Computed values

crystal  symmetry  case  functional  result  observed
Sr$_{2}$Ni$_{6}$Sn intermetallic  C2/m  -  r2SCAN  lattice constant a 9.549 Å; lattice constant b 5.557 Å; lattice constant c 5.879 Å; density 7.110 g/cm³; mean distance to the nearest neighbour 2.521 Å; β of the conventional cell 104.7 °  -
FeCo2Al  P4/mmm  -  r2SCAN  density of states within about 0.2 eV of the Fermi level 0.229 states/eV per atom; mean Fermi velocity 5.774 10⁵ m/s; spin polarisation near the Fermi level 60.25 %; largest spin moment on one atom 2.929 μB  CoFe0.5Al0.5 (Pm-3m): ordered moment 2.68 μB (film, 10 nm, for Fe, 300 K, XMCD sum rules)
Ba$_{2}$InSnP (barium indium tin phosphide)  P2$_{1}$/m  -  PBEsol  formation energy -0.78 eV per atom  -
K$_{2}$SnAs$_{2}$ (potassium tin arsenide)  Ibam  -  r2SCAN  bulk modulus 21 GPa  -
CsCl-type CuTi  -  -  MACE-MPA-0 (machine-learned potential)  formation energy -0.05 eV per atom  CuTi (P4/nmm): formation enthalpy -22.2 kJ/mol (powder, calorimetry)
W$_{5}$Mo$_{4}$ intermetallic  I4/mmm  uniaxial [110] strain of +3%  r2SCAN  lattice constant a 9.585 Å; lattice constant c 3.149 Å; density 14.97 g/cm³; mean distance to the nearest neighbour 2.715 Å; shortest distance from W to its first shell of neighbours 2.715 Å; longest distance from W to its first shell of neighbours 2.791 Å  -
montroydite (HgO)  Pnma  -2.4% uniaxial strain along [010], other dimensions held  optB88-vdW  electron effective mass 1.22 electron masses  -
HfSSe  P63mc  +0.75% uniaxial strain along [1-100]  LDA  energy relative to the unstrained cell 0.414 meV/atom; uniaxial stress, positive in tension 0.967 GPa  -